{"formula": "Mg2Sc3MnS8", "sg": "R-3m", "case": "Na substituting for Mg, 1 in 4", "xc": "DFT-LDA", "remark": "doubtful: it includes the strain energy of another functional's geometry", "substitution energy E_sub [eV]": 0.97}
{"formula": "trigonal intermetallic Ru3Rh4Co7", "sg": "P3m1", "case": "Mn atom occupying a Co lattice site (site 1 of 7), Mn doping level: 14.3%", "xc": "optB88-vdW", "electronic density of states near the Fermi level (within about 0.4 eV) [states/eV per atom]": 1.292, "electron spin polarization in an energy window around EF [%]": -3.93, "total magnetic moment per cell [μ_B]": 6.367, "largest atomic spin magnetic moment [μ_B]": 1.581}
{"formula": "FePd3", "sg": "I4/mmm", "observed": "FePd3 (Pm-3m): formation enthalpy -63.99 kJ/mol, or -0.1658 eV/atom (high-temperature direct synthesis calorimetry)", "xc": "PET-OMat-S (machine-learned potential)", "formation energy from the elements [eV per atom]": -0.11}
{"formula": "monoclinic Li3Nb2VCo3Al3", "sg": "Cc", "xc": "DFT (PBEsol)", "Debye characteristic temperature from elastic data [K]": 556.4}
{"formula": "orthorhombic intermetallic Mg3Ag3Zn2", "sg": "Immm", "case": "(100) face, 8.3 Å thick film", "xc": "DFT (PBEsol)", "surface energy γ [J m-2]": 1.11}
{"formula": "tetragonal Ba3ZnN2O", "sg": "P4/mmm", "xc": "hybrid DFT (HSE06)", "mean atomic volume [Å^3/atom]": 22.1}
{"formula": "ordered Hf0.5Zr0.5S2", "case": "neutral Zr vacancy in a sheet, simulation box of 24 atoms", "xc": "DFT (PBEsol)", "ionization energy [eV]": 6.32}
{"formula": "hexagonal titanium bismuth selenide TiBiSe2", "sg": "P-6m2", "case": "neutral antisite Ti on the Bi sublattice, simulation box of 36 atoms", "xc": "DFT-LDA", "electronic density of states near the Fermi level (within about 0.4 eV) [states/eV per atom]": 0.719, "electron spin polarization in an energy window around EF [%]": 1.87, "largest atomic spin magnetic moment [μ_B]": 0.231}
{"formula": "trigonal Hf2Sn2S5Se3", "sg": "P3m1", "case": "As atom occupying a S lattice site (site 4 of 5), 1 out of 15", "xc": "mTASK", "remark": "doubtful", "total magnetic moment per cell [μ_B]": 1, "largest atomic spin magnetic moment [μ_B]": 0.160}
{"formula": "monoclinic barium silver germanide Ba4AgGe", "sg": "C2/c", "case": "(001) face, 6.2 Å thick film", "xc": "r2SCAN+SOC", "work function φ [eV]": 2.41}
{"formula": "orthorhombic titanium ruthenium silicide TiRuSi", "sg": "Pnma", "case": "Al atom occupying a Si lattice site, 1 out of 8", "xc": "DFT (r2SCAN)", "a [Å]": 6.133, "lattice parameter b [Å]": 4.041, "unit cell dimension c [Å]": 7.056, "⟨dNN⟩ (dopant site, 9-fold coordination) [Å]": 2.644, "relative change in mean atomic volume [%]": 1.028}
{"formula": "Co2Zr3Si4", "sg": "C2/m", "case": "Sc substituting for Zr (13-fold site), 1 in 9", "xc": "hybrid DFT (HSE06)", "substitution energy E_sub [eV]": 0.06}